Calculated properties

When a (100) slab of LaTe₂ (Pma2) (11.3 Å film) is calculated with GGA-PBEsol, the surface energy is 0.73 J/m².
We ran DFT-LDA on a neutral Al vacancy (VAl) in ordered Ga₀.₅Al₀.₅N (P3m1) (36-atom cell) and found that its net spin moment of the cell is 3 μB and its largest spin moment on one atom is 0.700 μB.
When ordered Ge₁.₅Si₁.₅C (R3m) is calculated with LAK, the density of states within about 0.4 eV of the Fermi level is 0.124 states/eV per atom.
We ran r2SCAN meta-GGA on a neutral As-on-Rh antisite defect (AsRh) in CeRhAs (Pnma) (24-atom cell, from the pure elements) and found that its formation energy is 1.64 eV.
When Se substituting for Br in a sheet of Sc2F3Br3 (1 in 12) is calculated with GGA-PBE (remark: doubtful), the ionization energy is 5.86 eV.
When a (100) slab of MoCoSi (Pnma) (12.1 Å film) is calculated with GGA-PBE, the mean distance to the nearest neighbour is 2.351 Å, the distance between the film's outermost nuclei is 11.75 Å and the shortest distance between two atoms is 2.220 Å.
When a 2D form of PbO (P4/nmm) (4 layers) is calculated with GGA-PBE, the computed smallest direct gap is 2.042 eV. When bulk PbO (P4/nmm) is measured, the smallest direct gap is 2.84 eV (300 K, optical absorption).
When a neutral interstitial C atom (Cᵢ) in rock-salt ZrN (32-atom cell, N-rich) is calculated with MACE-MPA-0 (machine-learned potential), the formation energy is 3.99 eV.